First-principles data

At the GW (G0W0@PBE) level, ordered Ga0.5Al0.5N in #156 (+1% biaxial strain in the (0001) plane) shows a calculated band gap of 4.22 eV.

According to PET-OMAD-S (machine-learned potential), NaCl-type potassium bromide has a volume of 35.1 Å³/atom. Measurements on KBr (Fm-3m) find a volume of 35.69 Å³/atom (diffraction).

At the DFT (PBEsol) level, Rb2PtC2 in P-3m1 (-1.5% biaxial strain in the (0001) plane) (remark: doubtful) shows a hole mass (harmonic mean over directions) of 0.320 m_e.

According to MEAM (force field), rock-salt titanium(IV) carbide in #225 (+2.4% biaxial strain in the (001) plane, other dimensions held) has an energy relative to the unstrained cell of 22.55 meV/atom and a mean in-plane stress, positive in tension of 13.13 GPa.

At the DFT (PBEsol) level, InBPSb in R3m (+3% biaxial strain in the (0001) plane) shows a calculated smallest direct gap of 0.391 eV.

According to HSE06@PBE, ordered Ge0.5Si0.5C in #160 (-1.2% biaxial strain in the (11-20) plane) has a calculated smallest direct gap of 2.863 eV.

At the r2SCAN meta-GGA level, LuPdGe in #186 (remark: doubtful: it includes the strain energy of another functional's geometry) shows an energy of formation of -0.95 eV/atom.

At the DFT-LDA level, PbCdSe2 in #166 (remark: without LO-TO splitting) shows a top optical phonon of 157 cm-1.

According to GW (G0W0@PBE), rock-salt lithium iodide (at 0.5 GPa) has a calculated smallest direct gap of 6.042 eV. Experimentally, LiI (rock salt, Fm-3m) at ambient pressure has a band gap of 6.1 eV (mostly low-temperature values).

At the PET-MAD-S 1.6 (machine-learned potential) level, BN in F-43m shows a mean lattice thermal conductivity at 300 K of 839.2 W/(m K) and a mean lattice thermal conductivity at 300 K with a single isotope of each element of 1644 W/(m K). In experiments on it, the thermal conductivity is 6 W/(cm K) (cubic, polycrystal).

At the DFT (PBEsol) level, ZnTe in F-43m (+1.6% biaxial strain in the (001) plane) shows a calculated smallest direct gap of 1.117 eV. In experiments on unstrained ZnTe (cubic, F-43m), the band gap is 2.26 eV (300 K).

According to r2SCAN meta-GGA, NiAs-type TiAs in P63/mmc has a density of states within about 0.2 eV of the Fermi level of 0.766 states/eV per atom, a Drude plasma energy (mean over directions) of 3.573 eV, a Drude plasma energy (in the basal plane) of 3.144 eV, a Drude plasma energy (along c) of 4.305 eV, a resistivity times mean free path, ρλ (mean over directions) of 13.09 10⁻¹⁶ Ω m² and a resistivity times mean free path, ρλ (in the basal plane) of 16.64 10⁻¹⁶ Ω m².

At the DFT (PBEsol) level, ordered SbP1.5As0.5Al in #156 shows a lowest optical phonon at the zone centre (negative if imaginary) of -42.73 cm⁻¹.

According to DFT (PBEsol), rock-salt sodium fluoride in #225 has a hole mass (harmonic mean over directions) of 2.341 m_e.

According to DFT (PBEsol), AlTiCN in #156 has an energy of formation of -0.81 eV/atom.

At the PW91 level, AgAu in P3m1 (remark: doubtful) shows a mean Fermi velocity of 12.96 10⁵ m/s.

At the PBEsol+D3(BJ) level, cubic antiperovskite K3OI shows a calculated band gap of 1.25 eV.

According to SCAN, wurtzite boron monophosphide has a hole mass (harmonic mean over directions) of 0.352 m_e.

At the r2SCAN meta-GGA level, rock-salt CsCl in Fm-3m shows a volume of 42.9 Å³/atom. In the lab, it shows a volume of 43.24 Å³/atom (diffraction).

At the DFT-LDA level, NiCu2Ag in P4/mmm shows a bulk modulus of 185 GPa.

According to PET-MAD-S 1.6 (machine-learned potential), cubic perovskite potassium zinc trifluoride (at 12 GPa) has a volume of 11.8 Å³/atom. As measured, KZnF3 (Pm-3m) at ambient pressure has a volume of 13.29 Å³/atom (diffraction).

At the DFT (PBEsol) level, B2 PdCa (remark: doubtful) shows a phonon-limited resistivity at 300 K of 7.4 μΩ cm.

At the DFT (PBEsol) level, tetragonal thallium indium selenide in #140 shows a shear modulus (Hill average) of 14.84 GPa, a Young's modulus (Hill average) of 38.23 GPa, an elastic constant C11 of 46.32 GPa, an elastic constant C12 of 17.93 GPa and an elastic constant C13 of 17.53 GPa. As measured, it has a C11 of 42.11 GPa (single crystal, ultrasonic pulse-echo overlap), a C12 of 12.59 GPa (single crystal, ultrasonic pulse-echo overlap) and a C13 of 8.93 GPa (single crystal, ultrasonic pulse-echo overlap).

According to DFT (PBEsol), AgAuSn in #139 has a density of 11.91 g/cm³, a mean distance to the nearest neighbour of 2.768 Å, a lattice constant a of 4.100 Å, a lattice constant c of 14.05 Å and a mean distance from the Ag site to its 12 nearest neighbours of 2.948 Å.

At the PET-OMAD-S+D3(BJ) (machine-learned potential) level, GaAl2N3 in P3m1 (-1% biaxial strain in the (0001) plane) shows an energy relative to the unstrained cell of 3.103 meV/atom and a mean in-plane stress, positive in tension of -4.766 GPa.

At the DFT-LDA level, α-titanium (-1.2% biaxial strain in the (0001) plane) shows a resistivity times mean free path, ρλ (in the basal plane) of 12.94 10⁻¹⁶ Ω m² and a resistivity times mean free path, ρλ (along c) of 9.460 10⁻¹⁶ Ω m².

According to DFT (PBEsol), CaPd2As2 in #139 has a density of 7.199 g/cm³, a mean distance to the nearest neighbour of 2.639 Å, a lattice constant a of 4.282 Å, a lattice constant c of 10.14 Å and a mean distance from the Pd site to its 4 nearest neighbours of 2.507 Å. Experimentally, it has a = 4.299, c = 10.102 Å.

At the PET-MAD-S 1.6 (machine-learned potential) level, TiCuAl2 in P4/mmm (remark: without LO-TO splitting) shows a top optical phonon of 296 cm-1.

At the PET-OMAD-S (machine-learned potential) level, ScTi3N4 in #221 shows a transverse speed of sound in a polycrystal of 5.852 km/s and an elastic Debye temperature of 903.7 K.

At the HSEsol level, ordered CuIn0.5Al0.5O2 in #166 shows a calculated smallest direct gap of 3.269 eV.

According to PET-OMAD-S (machine-learned potential), Cu3Au-type Ni3Sn has a volume of 12.4 Å³/atom. Experimentally, it has a volume of 13.03 Å³/atom (diffraction).

According to PET-OMAD-S (machine-learned potential), MgZn2Se3 in #119 has a volume of 23.6 Å³/atom.